Calculated properties

Calculations on TaAl (space group P21/m) with PET-OMAD-S (machine-learned potential) yield a volume of 16.3 Å³/atom.

Calculations on In5NSb4 (space group I-4) with hybrid DFT (HSE06) yield a volume of 29.8 Å³/atom.

With PET-OMat-S (machine-learned potential), we obtain for Cu8Co (space group I4/mmm) a volume of 11.7 Å³/atom.

Calculations on MgHf2Ir3 (space group P4/mmm) with AM05 yield a volume of 16.3 Å³/atom.

Calculations on Ga5AlAs6 (space group C222) with DFT (r2SCAN) yield a volume of 22.8 Å³/atom.

Calculations on HfNb4 (space group R-3m) with DFT-PBEsol yield a volume of 18.2 Å³/atom.

Calculations on TaTiRh4Al6 (space group I4/mmm) with optB88-vdW yield a volume of 14.5 Å³/atom.

With rVV10, we obtain for PdPtSn2S8 (space group P-1) (+3.6% biaxial strain in the (100) plane) a volume of 22.3 Å³/atom.

With PET-OMat-S (machine-learned potential), we obtain for Mn3Cu (space group Pm-3m) a volume of 12.0 Å³/atom.

Calculations on Ag2CdHfSe2Te2 (space group Fmm2) with hybrid DFT (HSE06) yield a volume of 31.0 Å³/atom.

Calculations on TiRhP (space group F-43m) with DFT-PBEsol yield a volume of 15.4 Å³/atom.

With Tersoff (force field), we obtain for SiGe (space group P4322) a volume of 21.3 Å³/atom.

Calculations on zinc-blende BeS (space group F-43m) (-3% biaxial strain in the (001) plane) with DFT-PBEsol yield a volume of 13.6 Å³/atom.

With AM05, we obtain for Mg2AuGaSe4 (space group I-42m) (at a pressure of 6 GPa) a volume of 23.5 Å³/atom.

In experiments on unstrained Cr3Si (Pm-3n), the volume is 11.81 Å³/atom (diffraction). With hybrid DFT (HSE06), we obtain for Cr3Si (space group Pm-3n) (-3.6% biaxial strain in the (110) plane) a volume of 10.5 Å³/atom.

Calculations on Rb3Na2I5 (space group Immm) with DFT (r2SCAN) yield a volume of 41.8 Å³/atom.